{"compound": "Tl3NbS4", "space_group": "#43", "system": "(151) face", "method": "r2SCAN+rVV10", "remark": "perhaps lowered by a distortion", "surface energy σ [J m⁻²]": 0.27}
{"compound": "CaPm30N30S", "space_group": "#148", "method": "r²SCAN", "enthalpy of formation [eV/atom]": -1.69}
{"compound": "Li2Ca6YMg2Co4MnSi8O32", "space_group": "P1", "method": "r²SCAN", "enthalpy of formation [eV/atom]": -2.84}
{"compound": "ZrSi2-type HfGe2", "system": "helium interstitial (He_i)", "method": "r²SCAN", "interstitial helium binding energy [eV]": -2.90, "excess volume of the cell with one added He atom over the pristine cell [Å³]": 8.3, "Δμ_tot of the cell upon incorporation of a single He atom [Bohr magnetons]": 0.00}
{"compound": "Zn2Ti3O8", "space_group": "P4332", "method": "r²SCAN", "remark": "with most of the surface rearranged", "average surface energy γ_avg of the Wulff particle [J m⁻²]": 0.76, "area fraction of the dominant facet family in the Wulff shape [%]": 99, "flatness of the minimum-surface-energy crystal shape": 1, "elongation of the equilibrium crystal habit": 1, "sphericity (Wulff construction)": 0.91, "energy of formation for a particle 5 nanometres in size [eV/atom]": -2.751}
{"compound": "InPF6", "space_group": "#148", "system": "(01-12) face", "method": "r²SCAN", "remark": "perhaps lowered by a distortion", "surface energy σ [J m⁻²]": 0.11}
{"compound": "Zr3Si4Se", "space_group": "Pmmn", "method": "r²SCAN", "net spin moment [μB per atom]": 0.00}
{"compound": "Ni9O14", "space_group": "#2", "method": "r2SCAN+U", "bulk modulus K [GPa]": 135}
{"compound": "Sc3Zr5Ga2C5Br", "space_group": "#160", "method": "r²SCAN", "rigidity modulus [GPa]": 91, "E-modulus [GPa]": 221}
{"compound": "SnGe3(SeO3)8", "space_group": "#14", "system": "(001) face", "method": "r2SCAN+rVV10", "surface energy σ [J m⁻²]": 0.96}
{"compound": "La8Ga15SbO36", "space_group": "#8", "method": "r2SCANh", "enthalpy of formation [eV/atom]": -2.56}
{"compound": "Ir3PtSn4", "space_group": "#31", "method": "DFT-LDA", "bulk modulus K [GPa]": 177}
{"compound": "Na3LaH2O2", "space_group": "#139", "method": "PBEsol ΔSCF, scaled to measurement", "predicted lowest Ce³⁺ 4f → 5d excitation energy [eV]": 2.35}
{"compound": "MnWO4", "space_group": "P2/c", "method": "r²SCAN", "max. atomic moment [Bohr magnetons]": 4.08, "magnetization [T]": 0.00, "FM stabilisation energy against the most favourable competing order [meV per magnetic atom]": -22, "experiment": "ordered moment 4.5 μB (wolframite, monoclinic P2/c, for Mn, 9 K, neutron diffraction)"}
{"compound": "AlSF", "space_group": "#131", "method": "r²SCAN", "ion-clamped dielectric constant": 4.04, "lowest optical phonon frequency ω_opt(Γ) [cm⁻¹]": 199, "frequency of the highest optical mode at the Γ point (LO–TO splitting included) [cm⁻¹]": 700}
{"compound": "rocksaline MgWN2", "method": "TASK", "calculated difference between the minimum direct gap and the fundamental gap with the TASK functional [eV]": 0.76}